Computed values

monoclinic Li5Ni2Fe5O12 (C2, no. 5) by PBE+U -> net spin moment 0.38 μB per atom
ScBi2FeO6 (R3), +4.5% shear strain between [11-20] and [0001] by revPBE (remark: not the ground state) -> net spin moment 0.50 μB per atom
cubic Co4Ti3Al (Im-3m, no. 229) by PBEsol -> net spin moment 0.26 μB per atom
monoclinic VCuI2H (P2/m, no. 10), in the VCuI2F lattice by LDA -> net spin moment 0.00 μB per atom
Nd2S2Te (P-3m1) by r2SCAN (remark: doubtful: the cell isn't fully relaxed) -> net spin moment 1.20 μB per atom
orthorhombic VWO5 (Amm2, no. 38) by LDA -> net spin moment 0.09 μB per atom
YCrO3 (Pnma), -1.5% biaxial strain in the (001) plane by PBE (remark: not the ground state) -> net spin moment 0.60 μB per atom
tetragonal CaMnBi2 (P4/nmm, no. 129) by PW91 (remark: not the ground state) -> net spin moment 0.87 μB per atom
stannite copper manganese tin sulfide (I-42m, no. 121) by LDA -> net spin moment 0.60 μB per atom [observed: saturation moment per atom = 0.5875 μB (in a saturating field, 1.4 K, vibrating-sample magnetometry)]
Ag2CoAl (P3m1), at 2.5 GPa by PBEsol -> net spin moment 0.26 μB per atom
CoCu (P-6m2) by PBEsol -> net spin moment 0.79 μB per atom
cubic KLiVF6 (F-43m, no. 216) by PBE+U -> net spin moment 0.11 μB per atom
CsCl-type CoFe by AM05 -> net spin moment 2.26 μB per atom [observed: saturation moment per atom = 2.42 μB (ordered alloy)]
tetragonal zinc manganite (I4_1/amd, no. 141), under uniaxial strain of -2.4% in the [001] direction by PBE (remark: not the ground state) -> net spin moment 1.14 μB per atom
KTl2CrO3 (Pnma) by PBE+U -> net spin moment 0.42 μB per atom
cubic FePtPd2 (F-43m, no. 216), in the FePtNi2 lattice by PBE -> net spin moment 0.85 μB per atom